Calculated properties

Calculations on alpha-Hf with GGA-PBEsol yield a unit-cell parameter a of 3.164 Å, a cell length c of 5.000 Å, a volumetric mass density of 13.67 g/cm3, an average nearest-neighbor distance of 3.097 Å and a separation of the closest pair of atoms of 3.097 Å. Experiment gives Hf (P63/mmc) a = 3.2, c = 5.06 Å (hexagonal) and a density of 13.31 g/cm³ (α, hexagonal, 293 K).

Calculations on F substituting for O (F_{O}) (3-fold site) in Zr3TiO8 (Fmm2, #42) (1 out of 16) with r²SCAN yield a unit-cell parameter a of 7.512 Å, a lattice parameter b of 6.879 Å, a cell length c of 10.52 Å, a doped-site bond distance d_avg, averaged over the 3 nearest neighbours of 2.274 Å and a volumetric strain based on volume per atom of 1.418 %.

With GGA-PBE, we obtain for Ge substituting for Al (Ge_{Al}) in 3C-AlN (1 out of 27) a unit-cell parameter a of 4.407 Å, a doped-site bond distance d_avg, averaged over the 4 nearest neighbours of 1.904 Å and a volumetric strain based on volume per atom of 0.233 %.

With GGA-PBEsol, we obtain for As substituting for S (As_{S}) in a sheet of Al2SeS (1 out of 8) a unit-cell parameter a of 3.660 Å, a lattice parameter b of 6.332 Å, a height difference Δz between the highest and lowest atoms of 5.042 Å, a doped-site bond distance d_avg, averaged over the 3 nearest neighbours of 2.405 Å and a relative change in area per atom of 1.723 %.

With GGA-PBEsol, we obtain for delafossite YCuO2 (R-3m, #166) a unit-cell parameter a of 3.511 Å and a cell length c of 16.91 Å. In experiments on it, a = 3.53, c = 17.13 Å (3-layer polytype, powder).

With GGA-PBEsol, we obtain for a sheet of HfSiTe (under +0.5% of biaxial strain in its plane) a unit-cell parameter a of 3.636 Å and a height difference Δz between the highest and lowest atoms of 6.895 Å.

Calculations on O substituting for N (O_{N}) (site 2 of 4) in Sc5AlN6 (P2/m, #10) (1 out of 12) with r²SCAN yield a unit-cell parameter a of 5.440 Å, a lattice parameter b of 3.134 Å, a cell length c of 7.679 Å, a doped-site bond distance d_avg, averaged over the 6 nearest neighbours of 2.262 Å and a volumetric strain based on volume per atom of -0.507 %.

Calculations on Si substituting for Ga (Si_{Ga}) in GaAl2P3 (Imm2, #44) (biaxially strained by -2% in the (100) plane ({110} in cubic notation), substituted fraction 1/5) with GGA-PBEsol yield a unit-cell parameter a of 3.785 Å, a lattice parameter b of 3.904 Å, a cell length c of 16.04 Å, a doped-site bond distance d_avg, averaged over the 4 nearest neighbours of 2.266 Å and a volumetric strain based on volume per atom of -0.292 %.

Calculations on InGa2As3 (Cm, #8) with GGA-PBEsol yield a unit-cell parameter a of 7.110 Å, a lattice parameter b of 12.29 Å, a cell length c of 4.092 Å, a volumetric mass density of 5.439 g/cm3, an average nearest-neighbor distance of 2.477 Å and an average distance between In and its 4 nearest neighbours of 2.619 Å.

With GGA-PBE, we obtain for Ti2AlN (P63/mmc) a unit-cell parameter a of 2.995 Å and a cell length c of 13.63 Å. Experimentally, it has a = 2.987 Å (powder, X-ray diffraction).

With GGA-PBEsol, we obtain for O substituting for N (O_{N}) (site 6 of 6) in Hf2Zr3TiN6 (P3m1, #156) (16.7% O doping) a unit-cell parameter a of 3.162 Å, a cell length c of 15.61 Å, a doped-site bond distance d_avg, averaged over the 6 nearest neighbours of 2.309 Å and a volumetric strain based on volume per atom of 0.056 %.

With GGA-PBEsol, we obtain for CdMnSSe (R3m, #160) (remark: not the ground state) a unit-cell parameter a of 3.790 Å, a cell length c of 18.71 Å, a volumetric mass density of 5.956 g/cm3, an average nearest-neighbor distance of 2.637 Å and a separation of the closest pair of atoms of 2.574 Å.

With LDA, we obtain for Si substituting for Ga (site 1 of 3) in GaAlSb2 (P3m1) (16.7% Si) a unit-cell parameter a of 4.326 Å, a cell length c of 20.98 Å, a doped-site bond distance d_avg, averaged over the 4 nearest neighbours of 2.590 Å and a volumetric strain based on volume per atom of 0.214 %.

With r²SCAN, we obtain for P substituting for S (P_{S}) in spinel Co3S4 (6.25% P doping) a unit-cell parameter a of 9.250 Å, a doped-site bond distance d_avg, averaged over the 4 nearest neighbours of 2.213 Å and a volumetric strain based on volume per atom of -0.090 %.

With GGA-PBEsol, we obtain for Li substituting for Ni (Li_{Ni}) (site 1 of 6) in MnFe2Pt3Ni6 (Pmm2, #25) (8.33% Li doping) a unit-cell parameter a of 3.634 Å, a lattice parameter b of 3.619 Å, a cell length c of 10.99 Å, a doped-site bond distance d_avg, averaged over the 12 nearest neighbours of 2.595 Å and a volumetric strain based on volume per atom of 0.189 %.

With r²SCAN, we obtain for Hf2TiVO8 (P1, #1) a unit-cell parameter a of 3.866 Å, a lattice parameter b of 6.551 Å and a cell length c of 6.724 Å.

With GGA-PBE, we obtain for Ga substituting for Ge (Ga_{Ge}) in GeCSi6 (R3, #146) (1 out of 4) a unit-cell parameter a of 8.933 Å, a cell length c of 5.558 Å, a doped-site bond distance d_avg, averaged over the 4 nearest neighbours of 2.305 Å and a volumetric strain based on volume per atom of -0.236 %.

Calculations on HfZr2N3 (I4/mmm, #139) with GGA-PBE yield a unit-cell parameter a of 3.236 Å, a cell length c of 13.73 Å, a volumetric mass density of 9.305 g/cm3, an average nearest-neighbor distance of 2.257 Å and a separation of the closest pair of atoms of 2.223 Å.

With GGA-PBEsol, we obtain for MnZn (Pm-3m) a unit-cell parameter a of 2.936 Å. When it is measured, a = 3.07 Å (diffraction).

With GGA-PBE, we obtain for RuRhCo2 (P4/mmm) a unit-cell parameter a of 2.628 Å, a cell length c of 7.182 Å, a volumetric mass density of 10.77 g/cm3, an average nearest-neighbor distance of 2.576 Å and a separation of the closest pair of atoms of 2.567 Å.

With LDA, we obtain for B substituting for C (B_{C}) (site 2 of 6) in NbSi2C3 (P3m1, #156) (5.56% B doping) a unit-cell parameter a of 3.141 Å, a cell length c of 16.10 Å, a doped-site bond distance d_avg, averaged over the 4 nearest neighbours of 2.063 Å and a volumetric strain based on volume per atom of 0.501 %.

With r²SCAN, we obtain for Pb substituting for Ga (Pb_{Ga}) (site 1 of 2) in InGa4AlP6 (R3, #146) (1 out of 8) a unit-cell parameter a of 6.823 Å, a cell length c of 19.60 Å, a doped-site bond distance d_avg, averaged over the 4 nearest neighbours of 2.673 Å and a volumetric strain based on volume per atom of 3.747 %.

Calculations on Sr2HfSiO6 (Fm-3m) with r²SCAN yield a unit-cell parameter a of 7.739 Å, a volumetric mass density of 6.847 g/cm3, an average nearest-neighbor distance of 2.018 Å and a separation of the closest pair of atoms of 1.806 Å.

Calculations on Si substituting for In (site 2 of 2) in Sc2In2Al3N7 (R3m) (16.7% Si) with r²SCAN yield a unit-cell parameter a of 3.071 Å, a cell length c of 52.65 Å, a doped-site bond distance d_avg, averaged over the 6 nearest neighbours of 1.974 Å and a volumetric strain based on volume per atom of -1.822 %.

Calculations on AuCuSn2 (P-6m2, #187) with GGA-PBEsol yield a unit-cell parameter a of 4.231 Å and a cell length c of 10.51 Å.

Calculations on TlBiSe2 (R-3m, #166) with GGA-PBEsol yield a unit-cell parameter a of 4.241 Å and a cell length c of 22.18 Å. In the lab, TlBiSe2 (R-3m) shows a = 4.25, c = 22.3 Å (x-ray diffraction).

Calculations on SrCa6Pb (P4/mmm, #123) with GGA-PBEsol yield a unit-cell parameter a of 5.286 Å and a cell length c of 10.63 Å.

Calculations on NbWSi4 (Cmmm, #65) with GGA-PBEsol yield a unit-cell parameter a of 4.566 Å, a lattice parameter b of 7.987 Å, a cell length c of 4.567 Å, a volumetric mass density of 7.759 g/cm3, an average nearest-neighbor distance of 2.642 Å and a separation of the closest pair of atoms of 2.642 Å.

With GGA-PBE, we obtain for Li2TiWO6 (R3, #146) a unit-cell parameter a of 5.110 Å and a cell length c of 13.71 Å.

With GGA-PBEsol, we obtain for Cd2AsCl (P3m1, #156) a unit-cell parameter a of 4.434 Å, a cell length c of 6.737 Å, a volumetric mass density of 4.854 g/cm3, an average nearest-neighbor distance of 2.605 Å and a separation of the closest pair of atoms of 2.541 Å.

With GGA-PBE, we obtain for Sn substituting for Al (Sn_{Al}) (next to 8 Al and 4 Ti) in TiGaAl (I-4m2, #119) (1 out of 8) a unit-cell parameter a of 3.979 Å, a cell length c of 24.56 Å, a doped-site bond distance d_avg, averaged over the 12 nearest neighbours of 2.864 Å and a volumetric strain based on volume per atom of 2.220 %.

With GGA-PBEsol, we obtain for vanadium substituting for W in WMoO6 (P4cc, #103) (1 out of 4) a unit-cell parameter a of 5.241 Å, a cell length c of 7.988 Å, a doped-site bond distance d_avg, averaged over the 5 nearest neighbours of 1.828 Å and a volumetric strain based on volume per atom of 2.213 %.